Task: estimate the MVS result for chalcopyrite cadmium silicon phosphide.
Answer: theoretical largest eigenvalue gap in the neighborhood of the Fermi level 1.807 eV and theoretical ε(lowest unoccupied) − ε(highest occupied) 1.807 eV
Experimentally, it has a band gap of 2.1 eV (single crystal).

Q: What does HSE give for Cl substituting for Te in Ga4SnSb2Te (I-42m) (1 in 4)?
A: The theoretical largest eigenvalue gap in the neighborhood of the Fermi level is 0.521 eV and the theoretical ε(lowest unoccupied) − ε(highest occupied) is 0.000 eV.

Q: What does LDA give for a neutral Sb vacancy in CsK2Cu3Sb2 (R-3m) (32-atom cell)?
A: The theoretical largest eigenvalue gap in the neighborhood of the Fermi level is 0.801 eV and the theoretical ε(lowest unoccupied) − ε(highest occupied) is 0.000 eV.

Q: What does HSE give for In$_{3}$Al$_{2}$AsSb$_{4}$ (C2)?
A: The theoretical largest eigenvalue gap in the neighborhood of the Fermi level is 0.971 eV and the theoretical ε(lowest unoccupied) − ε(highest occupied) is 0.971 eV.

Q: What does PBE0 give for Cr substituting for Nb in Ca2Nb2O7 (Fd-3m) (1 in 8) (remark: doubtful: the run may have ended in a false, metastable or unconverged electronic or spin state)?
A: The theoretical largest eigenvalue gap in the neighborhood of the Fermi level is 1.460 eV, the theoretical ε(lowest unoccupied) − ε(highest occupied) is 0.000 eV and the highest spin magnetic moment among all atomic sites is 1.785 μ_B.
Measurements on undoped Ca2Nb2O7 (phase not stated) find a band gap of 4.3 eV (powder).

Q: What does DD-RSH-CAM give for a P-for-Sb substitution (P$_\text{Sb}$) in InAl$_{3}$As$_{2}$Sb$_{2}$ (P$\bar{4}$m2) (substitution level 1/8)?
A: The theoretical largest eigenvalue gap in the neighborhood of the Fermi level is 1.496 eV and the theoretical ε(lowest unoccupied) − ε(highest occupied) is 1.496 eV.

Task: estimate the TM result for a neutral vacant Li site (Va$_\text{Li}$) (site 3 of 3) in Li$_{2}$TaO$_{3}$ (C2/m) (36 atoms/cell).
Answer: theoretical largest eigenvalue gap in the neighborhood of the Fermi level 2.542 eV and theoretical ε(lowest unoccupied) − ε(highest occupied) 0.000 eV

Q: What does HSE06@PBE give for the neutral V(O) defect in double perovskite WCdBa2O6 (Fm-3m) (30-atom cell) (remark: doubtful)?
A: The theoretical largest eigenvalue gap in the neighborhood of the Fermi level is 2.103 eV.

Task: estimate the TASK result for Sn substituting for Si in SiSe2 (Ibam) (6.25% Sn).
Answer: theoretical largest eigenvalue gap in the neighborhood of the Fermi level 2.618 eV and theoretical ε(lowest unoccupied) − ε(highest occupied) 2.618 eV
Experimentally, undoped SiSe2 (phase not stated) has a band gap of 2.4 eV.

Task: estimate the r²SCAN result for a neutral Zr vacancy (site 1 of 2) in Zr3Pd4Sb4 (I-42m) (33-atom cell).
Answer: theoretical largest eigenvalue gap in the neighborhood of the Fermi level 0.315 eV and theoretical ε(lowest unoccupied) − ε(highest occupied) 0.000 eV

Q: What does HSE give for ferroelectric lithium niobate (R3c)?
A: The theoretical largest eigenvalue gap in the neighborhood of the Fermi level is 5.039 eV and the theoretical ε(lowest unoccupied) − ε(highest occupied) is 5.039 eV.
As measured, LiNbO3 (R3c) has an optical gap of 3.9 eV (single crystal).

Task: estimate the DD-PBE0 result for a Pb-for-Ga substitution (Pb$_\text{Ga}$) in GaAl$_{2}$B$_{2}$As$_{5}$ (R3m) (substitution level 1/4).
Answer: theoretical largest eigenvalue gap in the neighborhood of the Fermi level 0.211 eV and theoretical ε(lowest unoccupied) − ε(highest occupied) 0.000 eV

Task: estimate the HSE03 result for a H-for-O substitution (H$_\text{O}$) (next to 2 Mo and 2 Ni) in Ni$_{2}$Mo$_{3}$O$_{8}$ (P6$_{3}$mc) (substitution level 1/16) (remark: doubtful: the cells may differ in a second way, such as a distortion that only some of them made, so their differences needn't come from the stated change).
Answer: theoretical largest eigenvalue gap in the neighborhood of the Fermi level 0.450 eV, theoretical ε(lowest unoccupied) − ε(highest occupied) 0.450 eV and highest spin magnetic moment among all atomic sites 1.718 μ_B
When undoped Ni2Mo3O8 (polar hexagonal A2Mo3O8 (kamiokite type), P63mc) is measured, the band gap is 1.7 eV (single crystal, optical transmittance).

Q: What does TASK give for a Se-for-Te substitution (Se$_\text{Te}$) (site 4 of 4) in TiGeTe$_{4}$ (Cmc2$_{1}$) (substitution level 1/24)?
A: The theoretical largest eigenvalue gap in the neighborhood of the Fermi level is 0.593 eV and the theoretical ε(lowest unoccupied) − ε(highest occupied) is 0.593 eV.

Task: estimate the HISS result for a sheet of Pd2Se3.
Answer: theoretical largest eigenvalue gap in the neighborhood of the Fermi level 1.724 eV and theoretical ε(lowest unoccupied) − ε(highest occupied) 1.724 eV

Task: estimate the HSE06+D3(BJ) result for a Lu-for-Hf substitution (Lu$_\text{Hf}$) in hafnium trisulfide (P2$_{1}$/m) (substitution level 1/8).
Answer: theoretical largest eigenvalue gap in the neighborhood of the Fermi level 1.745 eV and theoretical ε(lowest unoccupied) − ε(highest occupied) 0.000 eV
When undoped HfS3 (ZrSe3 type, P21/m) is measured, the optical gap is 2.8 eV (optical absorption).